Simulation summary

1. Cs3(TeO3)Cl in P3m1: r2SCANh net magnetic moment 0.00 μB/atom
2. (21-31) Fe3IrO6 surface in R-3: r2SCAN meta-GGA (remark: may be polar) surface energy 1.27 J/m2
3. MnGaSi in I4mm: r2SCAN meta-GGA formation energy -0.07 eV/atom
4. Co4Pd6Pt4Be in I4/mmm, double counting: fixed, bands: pbesol, kelvin: 600: PBEsol+DMFT at 600 K with a fixed double counting magnetic ions' share of the states at the poorer edge of the gap by DMFT, taken as 0 if there is no gap or a wide band sets it 0.00 %
5. allabogdanite (diiron phosphide): r2SCAN meta-GGA volume 11.1 Å³/atom; vs experimental value: Fe2P (P-62m): volume = 11.46 Å³/atom (295 K, diffraction)
6. barium disulfide (BaS2) in C2/c: HSEsol theoretical band gap 2.63 eV; vs experimental value: BaS2 (C2/c): optical gap = 2.7 eV (give or take 0.1, taken as an indirect gap, at room temperature, from a Tauc plot of transmittance, on a polycrystalline film)
7. LiNbO3-type manganese metastannate: r2SCAN meta-GGA theoretical least direct gap 0.66 eV
8. GaSi2Sb in Cc: r2SCAN+rVV10 formation energy 0.00 eV/atom
9. Mg3Mo in P-3m1: r2SCAN meta-GGA net magnetic moment 0.00 μB/atom
10. yttrium zirconate (Y2Zr2O7) in Cm: r2SCAN meta-GGA volume 13.0 Å³/atom
11. CuZnCoFeS4 in I-4: r2SCAN+rVV10 volume 18.2 Å³/atom
12. CaNiPd4 in P-6m2: r2SCAN meta-GGA density 8.39 g/cm³, energy above competing phases 99 meV/atom, cohesive energy 4.14 eV/atom, states at Fermi level 0.54 per eV per atom
13. Cu2TiAl in Fm-3m: r2SCAN meta-GGA shear modulus 67 GPa, Young's modulus 175 GPa
14. NbBO4 in I41/amd: HSE06 hybrid DFT theoretical band gap 4.24 eV
15. GaHfN2 in P2/m: r2SCAN meta-GGA density 9.47 g/cm³, energy above competing phases 66 meV/atom, cohesive energy 5.94 eV/atom, states at Fermi level 0.13 per eV per atom
16. GdBiO3 in P6_3/mmc: HSE06 hybrid DFT theoretical least direct gap 2.57 eV; vs experimental value: GdBiO3 (fluorite-type cubic, Fm-3m): band gap = 2.25 eV (powder, UV-Vis diffuse reflectance)
17. Sc7Zr2S11 in P-1: r2SCAN+rVV10 volume 18.9 Å³/atom
18. LaMgTiN3 in Pna2_1: r2SCAN meta-GGA density 4.68 g/cm³, energy above competing phases 38 meV/atom, cohesive energy 5.63 eV/atom
19. CaMn3O4 in I-42m: r2SCAN meta-GGA formation energy -2.18 eV/atom
20. Y3AlN4 in Cmc2_1: r2SCAN meta-GGA formation energy -1.76 eV/atom
21. V2B2O5 in Pna2_1: r2SCAN+U formation energy -2.36 eV/atom
22. (10-10) ZnMnO2 surface in P3m1: r2SCAN+U surface energy 1.06 J/m2
23. LiHfNiAl in F-43m: r2SCAN meta-GGA density 8.04 g/cm³, energy above competing phases 7 meV/atom, cohesive energy 4.56 eV/atom
24. GdLuO3 in Pnma: r2SCAN meta-GGA shear modulus 74 GPa, Young's modulus 192 GPa